GaB3P4 (P-43m) by SCAN => calculated VBM–CBM gap 0.71 eV
SnSi5C6 (P3m1) by GW (G0W0@PBEsol) => calculated VBM–CBM gap 1.46 eV
In4GaP4As (Cm), -1% biaxial strain in the (001) plane by HSE06@PBE (remark: doubtful: the k-mesh, or the interpolation on it, may be too coarse) => calculated VBM–CBM gap 1.20 eV
white tin (Sn) by r²SCAN => calculated VBM–CBM gap 0.00 eV [expt.: band gap 0 eV (a metal, no gap)]
β-Mn2V2O7 (C2/m), +3% uniaxial strain along [100], other dimensions held by PBE => calculated VBM–CBM gap 0.42 eV [expt.: unstrained Mn2V2O7 (beta, monoclinic thortveitite-like, C2/m): band gap 1.75 eV (powder, UV-vis diffuse reflectance)]
La3Pt (P63/mmc) by r²SCAN => calculated VBM–CBM gap 0.00 eV
GeSi3C3Sn (P3m1), at 12 GPa by PBEsol => calculated VBM–CBM gap 0.00 eV
Ag5NiSn2 (Pm), +3.6% biaxial strain in the (100) plane by PBE => calculated VBM–CBM gap 0.00 eV
InGaAlP3 (Cm), -4.5% uniaxial strain along [010] by LDA => calculated VBM–CBM gap 1.09 eV
Co3RhAl4 (Im-3m), on the lattice of Ru3RhAl4 by r²SCAN => calculated VBM–CBM gap 0.00 eV
LuPdIn (P-62m), +2% biaxial strain in the (0001) plane, other dimensions held by r2SCAN+SOC => calculated VBM–CBM gap 0.00 eV
D03 LaMg3 by PBE => calculated VBM–CBM gap 0.00 eV [expt.: band gap 0 eV (a metal, no gap)]